Simulation summary

* Cs4I3F [Pm-3m]: PET-OMAD-S (machine-learned potential) bulk modulus 11 GPa
* Y2MnRe3Al4C2 [Fmmm]: GGA-PBEsol (remark: without LO-TO splitting) highest zone-center phonon 834 cm-1
* Hf2Mn3Ga [R-3m], +1% biaxial strain in the (0001) plane, other dimensions held: r²SCAN lowest optical phonon at the zone centre (negative if imaginary) 102.2 cm⁻¹
* MoSbBi [I4/mmm], +0.5% biaxial strain in the (001) plane: rVV10 lowest optical phonon at the zone centre (negative if imaginary) 10.87 cm⁻¹
* SrBeSbH [P3m1]: r²SCAN theoretical band gap 1.72 eV
* Cu3AuI4 [P-43m]: B3LYP theoretical band gap 2.28 eV
* kesterite copper cadmium germanium sulfide [I-4]: PET-OMat-S (machine-learned potential) volume 20.4 Å³/atom [experiment: Cu2CdGeS4 (Pmn21): volume = 19.85 Å³/atom (diffraction)]
* LaScAl2 [Fm-3m], on the lattice of LaScZn2: r²SCAN resistivity at 300 K 31.4 μΩ cm
* LuSnSbO6 [P312]: vdW-DF2 electron effective mass 0.30 m_e
* Cu2ZnGeTeS3 [Cm]: HSE formation energy -0.48 eV/atom
* TiPtCu4 [F-43m]: EAM (force field) longitudinal speed of sound in a polycrystal 4.858 km/s, transverse speed of sound in a polycrystal 2.484 km/s, elastic Debye temperature 354.6 K
* MgCdZn4Te6 [P3m1]: GGA-PBEsol lowest optical phonon at the zone centre (negative if imaginary) 20.87 cm⁻¹
* WTi5C3N3 [P4mm]: DFT-LDA formation energy -1.38 eV/atom
* indium oxide fluoride [P2_1/c]: SevenNet-0 (machine-learned potential) (remark: doubtful) volume 13.4 Å³/atom [experiment: InOF (Fddd): volume = 12.48 Å³/atom (diffraction)]
* Li5CdCu4 [Cmmm]: HSE bulk modulus 35 GPa
* zincblende magnesium selenide, +3.6% shear strain between [001] and [110]: HSE theoretical band gap 3.52 eV [experiment: unstrained MgSe (zinc blende, F-43m): band gap = 4.05 eV (300 K)]
* ordered Mg0.5Zn0.5Te [Pmc2_1], +1.2% biaxial strain in the (100) plane: GGA-PBEsol (remark: without LO-TO splitting) highest zone-center phonon 254 cm-1
* Pt5In [P-62m]: GGA-PBEsol density of states within about 0.2 eV of the Fermi level 1.063 states/eV per atom, Drude plasma energy (mean over directions) 4.696 eV, Drude plasma energy (in the basal plane) 4.778 eV, Drude plasma energy (along c) 4.526 eV, resistivity times mean free path, ρλ (mean over directions) 10.04 10⁻¹⁶ Ω m², resistivity times mean free path, ρλ (in the basal plane) 10.25 10⁻¹⁶ Ω m²
* Mg2LaTaSe6 [R-3]: GAM lowest optical phonon at the zone centre (negative if imaginary) -86.36 cm⁻¹
* BaMgAuGa2 [Imm2]: GGA-PBEsol lowest optical phonon at the zone centre (negative if imaginary) 65.33 cm⁻¹, electron-phonon coupling constant λ 0.437, electrons' mean free path at 300 K 6.447 nm
* caesium silver bismuth bromide [Fm-3m]: M11 theoretical smallest direct gap 7.865 eV [experiment: Cs2AgBiBr6 (Fm-3m): smallest direct gap = 2.5 eV (film, optical absorption)]
* NaInS2 [P-3m1]: GGA-PBEsol elastic constant C13 20.63 GPa, elastic constant C33 89.83 GPa, elastic constant C44 19.62 GPa, Poisson's ratio (Hill average) 0.274, longitudinal speed of sound in a polycrystal 4.660 km/s, transverse speed of sound in a polycrystal 2.601 km/s
* Ta4Cr3 [P6/mmm]: HSE formation energy 0.40 eV/atom
* HgSiPH [P3m1]: rev-vdW-DF2 lowest optical phonon at the zone centre (negative if imaginary) 22.27 cm⁻¹
* ordered Na1.5Li0.5Te [P-4m2]: DFT-LDA (remark: without LO-TO splitting) highest zone-center phonon 268 cm-1
* Mg2GeSe4 [I-42m]: DFT-LDA lowest optical phonon at the zone centre (negative if imaginary) 61.24 cm⁻¹, mean electronic relative permittivity 5.847, long-wavelength refractive index (mean over directions) 2.418, birefringence (extraordinary less ordinary index) 0.016
* tin monocarbide [P3m1], +0.8% biaxial strain in the (0001) plane: GGA-PBEsol volume 16.1 Å³/atom
* yttrium(III) nitride [P6_3/mmc]: SCAN+rVV10 volume 17.0 Å³/atom [experiment: YN (Fm-3m): volume = 14.50 Å³/atom (diffraction)]
* kesterite copper zinc tin sulphide, -1.5% uniaxial strain along [001]: GGA-PBEsol energy relative to the unstrained cell 0.712 meV/atom, uniaxial stress, positive in tension -0.772 GPa
* La2CaSnO6 [R-3]: r²SCAN bulk modulus 112 GPa
* Ge4CuSSe4 [R3m]: MACE-MPA-0 (machine-learned potential) volume 23.3 Å³/atom
* CaCu4Bi2 [R-3m]: GGA-PBEsol lowest optical phonon at the zone centre (negative if imaginary) 19.42 cm⁻¹